DFT results

When NiPt4Mo2Si5 in Pm, monoclinic (+1% uniaxial strain parallel to [001]) is calculated with r²SCAN, the electronic density of states near the Fermi level (within about 0.4 eV) is 0.427 states/eV per atom, the E(ε) − E(0) is 0.849 meV/atom and the uniaxial stress (tension positive) is 1.916 GPa. We ran GGA-PBE on Cs2PbHgBr6 in P4/mmm (at 1.5 GPa) and found that its mean atomic volume is 37.5 Å³/atom. When MoLiP2O8 in P3, trigonal is calculated with r²SCAN, the magnetization M is 0.08 μB/atom. We ran r²SCAN on C in Fd-3m (at 3 GPa) and found that its mean atomic volume is 5.6 Å³/atom. Experimentally, C (Fd-3m) at ambient pressure has a volume of 5.67 Å³/atom (diffraction). We ran SevenNet-0 (machine-learned potential) on GaPN2O in Cm, monoclinic (+3% (001) biaxial strain) and found that its mean atomic volume is 12.9 Å³/atom. When CrMoC2 in Pmm2 is calculated with r²SCAN, the computed energy gap is 0.00 eV. We ran GGA-PBE on Zr3Hf2N5 in R-3m, rhombohedral (-3% (0001) biaxial strain) and found that its ε_zz (z normal to the (0001) plane) is 2.632 %. When Eu4PrB3O10 in Cm is calculated with PBE+U, the lattice constant a is 8.512 Å, the unit cell dimension b is 16.79 Å, the c-axis lattice parameter is 3.822 Å and the β angle of the conventional unit cell is 101.9 deg.